Simulation summary

We ran r2SCAN+rVV10 on L12-ordered Ni₃Co (+2.4% biaxial strain in the (001) plane) (remark: doubtful: the cells may be in different spin or electronic states, so their differences needn't come from the stated change) and found that its density of states within about 0.2 eV of the Fermi energy is 1.097 states/eV per atom, its Fermi velocity averaged over the Fermi surface is 2.838 10⁵ m/s, its spin polarization near EF is -75.51 %, its largest local magnetic moment (spin contribution) is 2.051 μB, its E(ε) − E(0) is 1.913 meV per atom and its ⟨σ∥⟩ (tension positive) is 2.171 GPa. When unstrained Ni3Co (alloy, Fm-3m) is measured, the ordered moment is 1.9 μB (for Co, neutron diffuse scattering).

When the Nb-Ir-Co compound NbIrCo (space group P6₃/mmc, no. 194) (+2.4% uniaxial strain along [11-20]) is calculated with PBEsol, the volume per atom is 13.8 Å³ per atom.

We ran r2SCAN on V₂TiSiC₄ (space group P3m1, no. 156) (+2.25% uniaxial strain along [0001], other dimensions held) and found that its average nearest-neighbour interatomic distance is 1.927 Å, its shortest V nearest-neighbour distance is 1.870 Å and its longest V bond length in the first coordination shell is 2.069 Å.

We ran PBEsol on beryllium cadmium zinc telluride (Be₃CdZn₂Te₆) (space group P3m1, no. 156) and found that its calculated bandgap energy is 1.21 eV.

We ran LAK on La₂Y₂Ge₂O (space group I4/mmm, no. 139) (on the lattice of La2Y2Sn2O) (remark: doubtful: the average over energy may be far from the value at the Fermi level itself, and can even change the other way) and found that its density of states within about 0.2 eV of the Fermi energy is 1.029 states/eV per atom.

We ran r2SCAN on GaSH (space group P-6m2, no. 187) and found that its density of states within about 0.2 eV of the Fermi energy is 0.283 states/eV per atom and its Fermi velocity averaged over the Fermi surface is 6.964 10⁵ m/s.

We ran PBEsol on MgSnF6 (space group Fm-3m) (remark: doubtful) and found that its harmonic mean of the directional hole effective masses is 2.806 mₑ.

We ran PBEsol on aluminum selenide (Al₂Se₅) (space group I4/m, no. 87) (+1% biaxial strain in the (001) plane, other dimensions held) and found that its calculated Eg^dir is 1.835 eV.

We ran r2SCAN on Mg₃S₂Se (space group Immm, no. 71) and found that its a-axis length is 3.740 Å, its cell parameter along the b axis is 5.301 Å, its cell parameter along the c axis is 11.23 Å, its D_calc is 3.221 g/cm³ and its average nearest-neighbour interatomic distance is 2.606 Å.

When cadmium lead tin selenide (CdPb₃Sn₂Se₆) (space group Pm, no. 6) (at 3 GPa) is calculated with PBEsol, the a-axis length is 5.921 Å, the cell parameter along the b axis is 4.143 Å, the cell parameter along the c axis is 12.44 Å, the D_calc is 7.864 g/cm³, the average nearest-neighbour interatomic distance is 2.888 Å and the mean bond length between the Se site and its 6 nearest neighbours is 2.942 Å.

When Cd₃S₂Te (space group R3m, no. 160) is calculated with PBEsol, the volume per atom is 27.6 Å³ per atom.

We ran LDA on beryllium oxide (BeO) (space group P4₂/mnm, no. 136) (+2% uniaxial strain along [110]) and found that its lowest optical phonon frequency at Γ (imaginary shown as negative) is 186.0 cm^-1.

When half-Heusler NbIrSn is calculated with PBEsol, the lowest optical phonon frequency at Γ (imaginary shown as negative) is 190.6 cm^-1 and the optical birefringence (extraordinary minus ordinary) is 0.000.

We ran OFR2 on rock-salt ZrN (-0.8% biaxial strain in the (110) plane) and found that its volume per atom is 11.8 Å³ per atom. In the lab, unstrained ZrN (Fm-3m) shows a volume of 11.99 Å³/atom (diffraction).

When the Pt-Cu-Al compound Pt₂CuAl₃ (space group P4/mmm, no. 123) is calculated with LDA, the density of states within about 0.4 eV of the Fermi energy is 0.289 states/eV per atom.

We ran LDA on the Nb-W compound NbW (space group P4/nmm, no. 129) and found that its volume per atom is 16.1 Å³ per atom.

When cobalt iron antimonide (CoFeSb) (space group P4/nmm, no. 129) is calculated with PBEsol+DMFT, the largest screened d-shell local moment in the paramagnetic phase is 1.946 μB and the largest instantaneous d-shell magnetic moment is 2.408 μB.

When the Hf-Ru-Ir compound Hf₃Ru₂Ir (space group P4/mmm, no. 123) is calculated with HSE06, the calculated bandgap energy is 0.00 eV.

We ran HSE06 on Ba₂Pb₂As₂O (space group I4/mmm, no. 139) (on the lattice of Ba2Ca2As2O) (remark: without LO-TO splitting) and found that its highest optical phonon frequency at Γ is 154 cm^-1.

When Rb2LaScS4 (space group P2/m) is calculated with PBEsol, the εs is 16.3.

We ran r2SCAN+rVV10 on Ca2RhNiZn (space group Imm2) (at 3 GPa) and found that its density of states within about 0.2 eV of the Fermi energy is 0.403 states/eV per atom.

When Al₃As₂Sb (space group Imm2, no. 44) (+4.5% biaxial strain in the (010) plane) is calculated with r2SCAN+D4, the calculated Eg^dir is 1.253 eV.

We ran HISS on Sn₂Pb₃S₃Se₂ (space group R-3m, no. 166) and found that its volume per atom is 26.6 Å³ per atom.

When titanium selenide (Ti₃Se₂) (space group I4/mmm, no. 139) is calculated with rVV10, the volume per atom is 19.2 Å³ per atom.